Computed values

Within r2SCAN+U, CoFeF5 (P-1) is found to have a maximum atomic magnetic moment μ_max of 4.06 μ_B, a μ_0M_s of 0.00 T and an energy of the lowest non-ferromagnetic order relative to the ferromagnetic state of -58 meV per magnetic atom.
Within r2SCAN+rVV10, the (010) surface plane of Nb2VSe9 (P-1) is found to have a valence band maximum below the vacuum level of 5.68 eV.
Fe3O4(OH)·2H2O (Cc) was studied in r2SCAN+U+rVV10, where its bulk modulus B_0 equals 115 GPa.
Within r2SCAN meta-GGA, WGa (Fd-3m) is found to have a magnetic moment per atom of 0.00 μ_B/atom.
NbC6 (P6/mmm) was studied in r2SCAN meta-GGA, where its bulk modulus B_0 equals 262 GPa.
SrCuAsF7 (P-1) was studied in r2SCAN+rVV10, where its calculated bandgap equals 1.61 eV.
Within r2SCAN meta-GGA, Ti5VCrBi (Pmm2) is found to have an E_f of 0.01 eV/atom.
SiNI (Pca21) was studied in HSE06 hybrid DFT, where its calculated minimum vertical gap between the valence and conduction bands equals 3.50 eV.
Within r2SCANh, wolframite-type indium vanadate is found to have a calculated bandgap of 2.83 eV.
Within r2SCAN+rVV10, Ag2TaXeF11 (C2/c) is found to have a magnetic moment per atom of 0.00 μ_B/atom.
In2Al (P4/nmm) was studied in r2SCAN meta-GGA, where its atomic volume equals 23.1 Å³/atom.
NiTiSiO5 (P-1) was studied in r2SCAN+U, where its E_f equals -2.68 eV/atom.
Mn2Sc2S5 (C2221) was studied in r2SCAN+rVV10, where its atomic volume equals 19.7 Å³/atom.
Within r2SCAN meta-GGA, V12Al3C8 (P63/mcm) is found to have a magnetic moment per atom of 0.00 μ_B/atom.
CaMg5Ni2O8 (I4/mmm) was studied in r2SCAN meta-GGA, where its magnetic moment per atom equals 0.00 μ_B/atom.
Fe3CoRh4 (Im-3m) was studied in r2SCAN meta-GGA, where its atomic volume equals 13.3 Å³/atom.
HfTiWAu (P4/nmm) was studied in HSE06 hybrid DFT, where its HSE06 bulk modulus equals 168 GPa, its elastic shear modulus μ at the HSE06 level equals 47 GPa and its modulus of elasticity (HSE06) equals 129 GPa.
Within r2SCAN meta-GGA, bismuth niobate (P213) is found to have an atomic volume of 15.9 Å³/atom. In the lab, BiNbO4 (P-1) shows a volume of 13.55 Å³/atom (diffraction).
orthorhombic lithium hexafluoroaluminate was studied in r2SCAN0, where its magnetic moment per atom equals 0.00 μ_B/atom.
Within r2SCAN meta-GGA, La3RuIn (Pnma) is found to have a density of 6.50 g/cm3, a cohesive energy (E_coh) of 4.53 eV/atom and a DOS at E_F of 0.508 per eV per atom.
CsAg2Fe3F12 (P1) was studied in r2SCAN meta-GGA, where its magnetic moment per atom equals 0.00 μ_B/atom.
Within r2SCAN+U, La2Mo2O7 (I41/a) is found to have a shear modulus G of 80 GPa and an elastic modulus (E) of 211 GPa.
Within HSE06, with r2SCAN's spin-orbit correction, In3Al5As8 (C2) is found to have a calculated absorber band gap in the cell of 1.76 eV.
Na2LiRhH4 (Cmcm) was studied in r2SCAN meta-GGA (remark: the crystal is unstable), where its H2 release energy equals 1.23 eV per molecule.